Calculated properties

DFT-PBEsol gives Mg4GeSnO8 (space group P3m1, No. 156) a formation energy per atom of -2.28 eV per atom.
PBE+D3(BJ) predicts that W2O3Se3 (space group Cmm2, No. 35) (P = 2 GPa) has an a-axis lattice constant of 7.081 Å, a b-axis lattice constant of 9.598 Å, a c lattice constant of 5.351 Å, a ρ of 5.959 g/cm³, a mean nearest-neighbour (NN) spacing of 2.033 Å and a largest O–ligand distance in the first coordination shell of 1.879 Å.
DFT-HSE06 gives Ba3SnTi2O9 (space group P4/mmm, No. 123) a computed direct gap Eg,dir of 3.276 eV.
optB88-vdW predicts that MgHf11Si8 (space group P4/m) has a computed Eg of 0.00 eV.
DFT-PBEsol gives In8SeS4Te3 (space group Cmm2, No. 35) (under uniaxial strain of +0.75% in the [001] direction) a largest In–ligand distance in the first coordination shell of 4.257 Å and an average transverse strain of -0.123 %.
DFT-HSE06 predicts that ScNbO4 (space group P-4m2, No. 115) has a computed Eg of 3.24 eV. In the lab, ScNbO4 (monoclinic wolframite-type, P2/c) shows a band gap of 4.8 eV (powder, UV-vis diffuse reflectance).
BLYP predicts that β-WP2 has a density of states N(E) averaged over approximately EF ± 0.2 eV of 0.177 states/eV per atom.
DFT-PBEsol predicts that Mg3CdZn4O8 (space group Pm, No. 6) (under uniaxial strain of +1% in the [001] direction) has a largest Mg–ligand distance in the first coordination shell of 2.006 Å and an average transverse strain of -0.327 %.
SevenNet-0 (machine-learned potential) predicts that ZrCrN2 (space group P-6m2, No. 187) (remark: not the ground state) has a stiffness matrix element C44 of 59.48 GPa and a Poisson's ratio νH in the Hill approximation of 0.401.
rev-vdW-DF2 predicts that B2Te5 (space group I4/m, No. 87) has a θD^el of 228.9 K.
rigid-ion Morse (force field) gives SnSiO4 (space group P2_1/c, No. 14) ((001)-plane biaxial strain: -1.2%) an energy relative to the unstrained structure of 4.444 meV atom⁻¹ and a direction-averaged in-plane stress σip (positive for tension) of -6.037 GPa.
DFT-PBE gives SiNbAlC (space group P-3m1, No. 164) (remark: doubtful: it includes the strain energy of another functional's geometry) a formation energy per atom of -0.02 eV per atom.
PBE+U gives LaFe7O12 (space group Im-3) a computed Eg sampled on the k-grid (possibly larger than the full-zone gap, set to 0 when less than 0.1 eV) of 1.12 eV.
DFT-PBEsol predicts that Zr2Ta3NbN6 (space group P-6m2) has a ρ of 11.54 g/cm³, a mean nearest-neighbour (NN) spacing of 2.198 Å, an a-axis lattice constant of 3.003 Å, a c lattice constant of 16.62 Å and an avg. NN distance at the Zr site (6 neighbors) of 2.265 Å.
DFT-HSE06 gives Zr3SiO8 (space group Cmmm, No. 65) a computed Eg of 4.14 eV.
DFT-PBE predicts that MoAl (space group Cmmm, No. 65) (at the lattice parameters of TaAl) has a computed Eg of 0.00 eV.